Within HSE06+D3, Sr2SCl2 [R-3m, No. 166] is found to have a calculated Eg^dir of 5.22 eV, a calculated SOC-corrected band gap of 4.82 eV, a crystal density of 3.23 g/cm^3 and an energy above the convex hull of competing phases of 73 meV atom⁻¹. Ca2CoS3O9 [P-1, No. 2] was studied in r2SCAN+U, where its calculated Eg^dir equals 3.27 eV. NaLiCrO4 [Cmcm] was studied in r2SCAN+U, where its calculated Eg^dir equals 3.01 eV. ordered Ba0.8Sr0.2O [R-3m, No. 166] was studied in HSE06, where its calculated Eg^dir equals 3.50 eV. Within HSE06, WCaO4 [I41/a, No. 88] is found to have a calculated Eg^dir of 5.68 eV. Within HSE06, MnCa2S3 [Pnma, No. 62] is found to have a calculated Eg^dir of 2.99 eV. Within r2SCAN+U, Cu5O10P2 [P-1, No. 2] is found to have a calculated Eg^dir of 2.00 eV. Ag2CdSiTeS3 [Cm] was studied in HSE06, where its calculated Eg^dir equals 1.74 eV, its calculated SOC-corrected band gap equals 1.53 eV, its crystal density equals 4.91 g/cm^3 and its energy above the convex hull of competing phases equals 72 meV atom⁻¹. Within HSE06, ordered Ba0.5Sr0.5Y2O4 [Pmc21, No. 26] is found to have a calculated Eg^dir of 5.01 eV, a calculated SOC-corrected band gap of 5.01 eV, a crystal density of 5.59 g/cm^3 and an energy above the convex hull of competing phases of 3 meV atom⁻¹. Within HSE06, Hg3TeS2 [C2, No. 5] is found to have a calculated Eg^dir of 1.38 eV. Within HSE06, (C4H4N2)(C2I2) [P-1, No. 2] is found to have a calculated Eg^dir of 3.51 eV. SrGa2Te4 [I-4] was studied in HSE06, where its calculated Eg^dir equals 2.59 eV, its calculated SOC-corrected band gap equals 2.16 eV, its crystal density equals 4.96 g/cm^3 and its energy above the convex hull of competing phases equals 53 meV atom⁻¹. In experiments on SrGa2Te4 (I4/mcm), the band gap is 0.93 eV (powder, 295 K, diffuse reflectance). CoAgBa2N2 [Pmmm, No. 47] was studied in HSE06, where its calculated Eg^dir equals 0.68 eV. BaAg2SiS4 [I-42m] was studied in r2SCAN, where its calculated Eg^dir equals 1.98 eV. In the lab, BaAg2SiS4 (I-42m) shows a smallest direct gap of 2.7 eV (powder, diffuse reflectance). Within HSE06, Cu2SnSe2S [Cc] is found to have a calculated Eg^dir of 0.52 eV and a crystal density of 5.36 g/cm^3. Within HSE06, GaSe [P-6m2] is found to have a calculated Eg^dir of 1.84 eV. Experiment gives it a smallest direct gap of 2.13 eV (ε, single crystal, 4.2 K, magneto-optical absorption). Within HSE06, BaIn2Sb4 [Pnma] is found to have a calculated Eg^dir of 0.65 eV. As measured, it has a band gap of 0.1 eV (approximate). Within HSE06, PbSb2O6-type CaSb2O6 [P-31m] is found to have a calculated Eg^dir of 5.12 eV. Ruddlesden–Popper Sr3Ti2O7 [I4/mmm] was studied in HSE06, where its calculated Eg^dir equals 3.74 eV and its calculated SOC-corrected band gap equals 3.46 eV. In experiments on Sr3Ti2O7 (I4/mmm), the band gap is 3.2 eV (layered perovskite). Mo2AlLiO8 [P-1, No. 2] was studied in HSE06, where its calculated Eg^dir equals 5.40 eV, its calculated SOC-corrected band gap equals 5.33 eV, its crystal density equals 3.88 g/cm^3 and its energy above the convex hull of competing phases equals 19 meV atom⁻¹. Experimentally, it has a density of 3.81 g/cm³ (single crystal, X-ray density, X-ray diffraction). Within HSE06, α-AlAsO4 is found to have a calculated Eg^dir of 6.40 eV. Within HSE06, SrSi6N8 [Imm2, No. 44] is found to have a calculated Eg^dir of 4.86 eV. FeBa2O3Br [P4/nmm, No. 129] was studied in r2SCAN+U+rVV10, where its calculated Eg^dir equals 2.85 eV. Within HSEsol, HgAg2SiTe2Se2 [C2, No. 5] is found to have a calculated Eg^dir of 1.18 eV, a calculated SOC-corrected band gap of 1.02 eV, a crystal density of 6.42 g/cm^3 and an energy above the convex hull of competing phases of 54 meV atom⁻¹. Pb2Ga2S5 [Pbca] was studied in HSE06, where its calculated Eg^dir equals 2.64 eV. Zr3Y4O12 [P-1, No. 2] was studied in HSE06, where its calculated Eg^dir equals 6.01 eV, its crystal density equals 5.45 g/cm^3 and its energy above the convex hull of competing phases equals -14 meV atom⁻¹. LiSbTeO6 [P-31c, No. 163] was studied in HSE06, where its calculated Eg^dir equals 4.55 eV. scheelite ZrGeO4 was studied in r2SCANh, where its calculated Eg^dir equals 5.73 eV, its calculated SOC-corrected band gap equals 5.59 eV, its crystal density equals 6.07 g/cm^3 and its energy above the convex hull of competing phases equals -17 meV atom⁻¹. In5CuS8 [F-43m, No. 216] was studied in HSE06, where its calculated Eg^dir equals 1.16 eV. As measured, In5CuS8 (alloy, Fd-3m) has a smallest direct gap of 1.62 eV (300 K, photoresponse edge of a surface barrier). Within r2SCAN, ordered ZnSiAs0.5P1.5 [C2, No. 5] is found to have a calculated Eg^dir of 1.49 eV. Within HSE06, Suzuki-type Li6MgBr8 [Fm-3m] is found to have a calculated Eg^dir of 5.96 eV. Nb2Sr2O7 [P-1, No. 2] was studied in HSE06, where its calculated Eg^dir equals 5.00 eV. In experiments on Nb2Sr2O7 (layered perovskite, Cmc21), the band gap is 4.0 eV.